Pt3CoAl4 (R3) / PET-OMat-S (machine-learned potential) / volume: 14.2 Å³ per atom
rutile-type tungsten dioxide / DFT (PBEsol) / volume: 11.0 Å³ per atom [measured: WO2 (P21/c): volume = 11.09 Å³/atom (diffraction)]
GeHf5N8 (Pm) / PET-MAD-S 1.6 (machine-learned potential) / volume: 15.2 Å³ per atom
TiTaNbN3 (I4mm) / DFT (PBEsol) / volume: 10.1 Å³ per atom
KLiBi2O6 (R32), at 3 GPa / DFT (PBEsol) / volume: 13.2 Å³ per atom
Sn6S5Se (C2/m) / DFT (PBE) / volume: 25.3 Å³ per atom
nevskite (bismuth monoselenide), -4.5% biaxial strain in the (0001) plane / GFN1-xTB (tight binding) / volume: 25.9 Å³ per atom [measured: unstrained BiSe (Fm-3m): volume = 26.87 Å³/atom (diffraction)]
ZrTlAlAs2 (P-4m2) / PET-OMat-S (machine-learned potential) / volume: 27.9 Å³ per atom
PdWS3Se (P3m1), at 3 GPa / rev-vdW-DF2 / volume: 18.0 Å³ per atom
CsAuSe (Cmcm) / DFT (PBE) / volume: 39.5 Å³ per atom [measured: volume = 35.34 Å³/atom (diffraction)]
Rb4Au6S5 (P31m) / PET-OMat-S (machine-learned potential) / volume: 33.0 Å³ per atom [measured: Rb4Au6S5 (P-62c): volume = 28.63 Å³/atom (diffraction)]
NbVO5 (Cc) / DFT (PBE) / volume: 11.7 Å³ per atom
Ba2HfNbO6 (P4/mmm) / DFT (PBE) / volume: 14.5 Å³ per atom
PdSe (palladium(II) selenide) (F-43m) / SevenNet-l3i5 (machine-learned potential) / volume: 22.8 Å³ per atom [measured: PdSe (P42/mbc): volume = 19.50 Å³/atom (153 K, diffraction)]
In8N7As (Cm), +1% biaxial strain in the (100) plane / DFT (PBE) / volume: 17.7 Å³ per atom
PdFe (P-6m2) / PET-OMat-S (machine-learned potential) / volume: 13.9 Å³ per atom
MoCrAl (I4mm) / PET-OMat-S (machine-learned potential) / volume: 14.1 Å³ per atom
Na2TaNbO6 (P4/mmm) / DFT (PBE) / volume: 12.6 Å³ per atom
Pb6S5Se (C2/m), at 2 GPa / DFT (LDA) / volume: 24.2 Å³ per atom
ordered SnS0.5Se0.5 (Cm) / DFT (PBEsol) / volume: 24.6 Å³ per atom
Sn3Sb4 (P63/m) / DFT (PBEsol) / volume: 28.0 Å³ per atom
In2AlSb3 (P3m1) / PET-MAD-S 1.6+D3(BJ) (machine-learned potential) / volume: 32.5 Å³ per atom
Ta3SbS10 (Pmm2) / SevenNet-l3i5 (machine-learned potential) (remark: doubtful: it relaxed to a cell whose proportions differ from the given one's by over 8%) / volume: 26.4 Å³ per atom
Pb3Si7 (I-4m2) / DFT (r2SCAN) / volume: 25.6 Å³ per atom
NaMo6Se8 (R-3) / DFT (PBEsol) / volume: 20.2 Å³ per atom [measured: volume = 20.66 Å³/atom (300 K, diffraction)]
Ca6Bi3Br2Cl (P31m) / DFT (r2SCAN) / volume: 36.7 Å³ per atom
orthorhombic tantalum(V) nitride, -3% biaxial strain in the (001) plane / PET-MAD-S 1.6+D3(BJ) (machine-learned potential) / volume: 12.2 Å³ per atom [measured: unstrained Ta3N5 (Cmcm): volume = 12.73 Å³/atom (diffraction)]
Hg2SO4 (mercurous sulfate) (P2/c) / PET-OMat-S+D3(BJ) (machine-learned potential) / volume: 17.4 Å³ per atom [measured: volume = 16.59 Å³/atom (295 K, diffraction)]
Cs2SnBr3I3 (Fmm2) / DFT (PBE) / volume: 44.4 Å³ per atom
BiNbTe4 (P21/m) / PET-MAD-S 1.6 (machine-learned potential) / volume: 31.7 Å³ per atom
vacancy-ordered double perovskite cesium tellurium iodide / PET-OMAD-S (machine-learned potential) / volume: 43.2 Å³ per atom
LiF (Fm-3m) / PET-OMat-S (machine-learned potential) / volume: 8.4 Å³ per atom [measured: volume = 8.17 Å³/atom (diffraction)]